- Cs2SnI6 (space group Fm-3m), Ti substituting for Sn, 1 in 4: hybrid DFT (HSE06) computed max. energy gap near E_F 1.142 eV, computed E_gap (HOMO-LUMO) 1.142 eV
- fcc Pd(111) surface, thickness t = 17.9 Å: WC N(E) within ~0.2 eV of E_F 2.195 states/eV per atom
- CoPdGe (space group P4/nmm), (100) surface, 3.6 Å film: PET-OMat-S (machine-learned potential) surface energy 1.39 J/m²
- InScCdO4 (space group No. 160), chlorine replacing oxygen (next to 3 Sc), substituted fraction x = 1/16: DFT-PBEsol (remark: doubtful: the moment doesn't fit the electron count, so bands are partly filled on this k-mesh) net spin magnetization integrated over the cell 0.519 Bohr magnetons, largest single-site spin moment (m_max) 0.057 Bohr magnetons
- GeSi3 (space group No. 156), magnesium replacing silicon (next to 1 Ge and 3 Si), substituted fraction x = 1/27: DFT (LDA) a 3.849 angstrom, unit-cell parameter c 6.414 angstrom, avg. dopant–NN distance (4 neighbors) 2.548 angstrom, change in average atomic volume 1.312 %
- K2MgMnF6(110) surface (space group No. 12), thickness t = 9.3 Å: DFT-PBE largest single-site spin moment (m_max) 4.131 Bohr magnetons
- In2SeS (space group P-3m1), sheet, 1 layer: PBE+D3(BJ) heat of formation -0.46 eV atom⁻¹
- TaW2MoSi8 (space group No. 10), neutral boron interstitial, pure-element reservoirs, 24-atom supercell: DFT-PBE defect formation energy 1.50 eV
- TiSe(100) surface (space group No. 62), thickness t = 12.8 Å: PET-OMAD-S (machine-learned potential) surface energy 1.47 J/m²
- K4AgAuAs2 (space group No. 12): DFT-PBEsol reciprocal of the direction-averaged inverse hole effective mass 1.593 mₑ, Hill-averaged shear modulus G_H 11.74 GPa, VRH-averaged elastic modulus E 30.18 GPa, highest Γ-point phonon frequency of the simulation cell 223.7 1/cm, excess enthalpy over a mechanical mixture of Cmcm K2AgAs and Cmcm K2AuAs -3.020 meV/atom, ν_H 0.285
- Al2PAs (space group No. 156), neutral vacancy on the arsenic sublattice, biaxially strained by +1.2% in the (0001) plane, supercell of 36 atoms, pure-element chemical potentials: PW91 (remark: doubtful: it includes the strain energy of another functional's geometry) defect formation energy 4.07 eV
- Ni2GeSi (space group Pmc21), (010) surface, 5.7 Å film: DFT-PBE WF 4.39 eV
- SiSn (space group Pmma), (001) surface, 18.3 Å film, hydrogen-capped: DFT (r2SCAN) computed min. direct gap 0.273 eV
- InGaS2 (space group No. 160): LDA (VWN) reciprocal of the direction-averaged inverse hole effective mass 0.247 mₑ
- HfTi3O8 (space group No. 3), tin replacing titanium (site 2 of 3), substituted fraction x = 1/6: DFT-PBE (remark: doubtful: it includes the strain energy of another functional's geometry) energy of substitution 5.03 eV
- CuO(101) surface (space group No. 131), thickness t = 5.1 Å: PW91 N(E) within ~0.2 eV of E_F 0.706 states/eV per atom
- In4Ga3P6As (space group No. 8), neutral phosphorus-on-indium antisite (site 3 of 4), pure-element reservoirs, 28-atom supercell: DFT-PBE (remark: doubtful: it includes the strain energy of another functional's geometry) defect formation energy 2.04 eV
- HfZrSe6, 2D form: DFT (r2SCAN) (remark: doubtful) electron affinity χ 4.71 eV
- WOs2Al (space group No. 225), silicon replacing aluminum, substituted fraction x = 1/8: PET-MAD-S 1.6 (machine-learned potential) energy of substitution 1.24 eV
- rhombohedral YOF (space group R-3m), (0001) surface, 12.5 Å film: DFT-PBEsol computed band gap 4.62 eV [observed: bulk YOF (R-3m): band gap = 7.2 eV (powder)]
- CdHgS2(11-20) surface (space group No. 156), thickness t = 6.3 Å: HSE06@PBE computed min. direct gap 2.445 eV
- trirutile MgSb2O6(100) surface, thickness t = 7.0 Å: DFT (r2SCAN) ionisation energy 8.54 eV
- Ru3Rh4 (space group No. 12): PET-OMAD-S (machine-learned potential) softest optical mode frequency at q = 0 (negative if unstable) 125.7 1/cm
- TiIrSi2 (space group Pmn21), (100) surface, 5.9 Å film: DFT-PBEsol WF 4.68 eV